Computed values

Calculations on MgCdSSe (space group Pmm2) (-1% biaxial strain in the (001) plane) with DFT (PBEsol) yield an atomic volume of 25 Å³ per atom.

With LAK, we obtain for the zirconium titanium niobium nitride ZrTi₃NbN₅ (space group I4mm, No. 107) a density of states N(E) averaged over approximately EF ± 0.2 eV of 0.371 states/eV per atom.

Calculations on Sr2ScTaO6 (space group Amm2) with SevenNet-l3i5 (machine-learned potential) yield a Hill shear modulus of 67.15 GPa, an E_Hill of 172.1 GPa, a Poisson's ratio from the Hill-averaged bulk and shear moduli of 0.281, a longitudinal acoustic velocity (polycrystalline average) of 6.055 km s⁻¹, a vt (polycrystal) of 3.341 km s⁻¹ and a θD from the mean sound velocity of 463.0 K.

With DFT-LDA, we obtain for Sr₂H₃NO₆ (space group P-62m, No. 189) (remark: doubtful) a hole effective mass (harmonic mean over directions) of 4.011 m0.

With PET-OMat-S (machine-learned potential), we obtain for the indium gallium nitride InGaN₂ (space group R3m, No. 160) (+0.5% uniaxial deformation along [0001]) an atomic volume of 14 Å³ per atom.

Calculations on Nb₄BPTe₂ (space group P-3m1, No. 164) with DFT (PBE) yield a density of states N(E) averaged over approximately EF ± 0.2 eV of 0.577 states/eV per atom.

Calculations on MnCuP₂O₇ (space group P2₁, No. 4) with PBE+U yield a lattice constant a of 5.063 Å, a b-axis lattice constant of 8.685 Å, a c lattice constant of 6.976 Å and a ∠(a, c) of the conventional cell of 109.6 °.

Calculations on Sn₂GeSi₅ (space group Pm, No. 6) with DFT (PBEsol) yield an atomic volume of 24 Å³ per atom.

Calculations on the thallium gold tin sulfide Tl₂Au₂SnS₄ (space group Ibam, No. 72) with MACE-MPA-0 (machine-learned potential) yield a formation enthalpy of -0.3 eV per atom.

Calculations on the magnesium lanthanum oxide MgLa₂O₄ (space group I4/mmm, No. 139) (+0.8% (001) biaxial strain) with LAK yield a calculated lowest direct band-gap energy E_dir of 3.123 eV.

With SevenNet-0 (machine-learned potential), we obtain for the lanthanum scandium aluminum oxide LaScAl₂O₆ (space group I-42m, No. 121) a lowest Γ-point phonon frequency excluding acoustic modes (imaginary reported as negative) of -189.5 1/cm.

With WC, we obtain for cubic perovskite SnPbO₃ (space group Pm-3m, No. 221) a calculated electronic band gap of 1.4 eV. Experiment gives SnPbO3 (Fd-3m) a band gap of 2.8 eV (powder, UV-vis diffuse reflectance).

Calculations on the hafnium cobalt nickel silicide Hf₃Co₄Ni₂Si₆ (space group F222, No. 22) (+0.5% (001) biaxial strain) with DFT (PBEsol) yield a distance from Si to its farthest first-shell neighbor of 2.321 Å and a perpendicular strain ε⊥ along the (001) normal of -0.359 %.

Calculations on matlockite (PbFCl) (space group P4/nmm) (-0.75% biaxial strain in the (001) plane) with DFT (PBEsol) yield a perpendicular strain ε⊥ along the (001) normal of 0.966 %.

Calculations on the Fe-Co-Al compound FeCoAl₂ (space group Fm-3m, No. 225) with DFT (PBE) yield a bulk modulus B0 of 180 GPa.

With DFT (PBE), we obtain for the Co-Ag-Zn compound CoAgZn₂ (space group P4/mmm, No. 123) a lattice constant a of 2.864 Å, a c lattice constant of 6.815 Å, a density of 8.841 g/cm³, a ⟨dNN⟩ of 2.573 Å, a shortest Zn–neighbor distance in the first coordination shell of 2.494 Å and a distance from Zn to its farthest first-shell neighbor of 2.910 Å.

With PET-MAD-S 1.6+D3(BJ) (machine-learned potential), we obtain for TaGaAs₂Br₂ (space group Pm, No. 6) (at a pressure of 1 GPa) an atomic volume of 23 Å³ per atom.

Calculations on AlCsSTe (space group Pmm2, No. 25) with TPSS (remark: doubtful: it includes the strain energy of another functional's geometry) yield a formation enthalpy of -0.8 eV per atom.

With DFT (PBEsol), we obtain for hexagonal Gd2O3 (space group P-3m1) (+1% biaxial strain in the (0001) plane) a maximum atom-resolved spin moment of 6.778 μB, an energy relative to the unstrained structure of 2.134 meV atom⁻¹ and a mean in-plane stress (negative in compression) of 2.637 GPa.

With DFT (PBE), we obtain for FeRuTe₂Se₂ (space group P2/m, No. 10) (remark: doubtful) a bulk modulus B0 of 107 GPa.

With MACE-MPA-0 (machine-learned potential), we obtain for Fe2MnNi2 (space group R-3m) a bulk modulus B0 of 175 GPa.

Calculations on CSi₃ (space group P3m1, No. 156) with r2SCAN meta-GGA yield a density of states N(E) averaged over approximately EF ± 0.2 eV of 0.179 states/eV per atom, an avg. Fermi velocity vF of 4.813 10⁵ m/s, a Hill shear modulus of 74.88 GPa, an E_Hill of 185.9 GPa, an elastic stiffness constant C11 of 184.5 GPa and an elastic stiffness constant C12 of 66.03 GPa.

Calculations on SnGeSi2O8 (space group C2) (+1.6% uniaxial strain along [100]) with r2SCAN meta-GGA yield a hole effective mass (harmonic mean over directions) of 3.386 m0.

Calculations on Mn9Ni3O16 (space group C2) with PBE+U yield a lattice constant a of 8.358 Å, a b-axis lattice constant of 8.014 Å, a c lattice constant of 9.498 Å and a ∠(a, c) of the conventional cell of 90.30 °.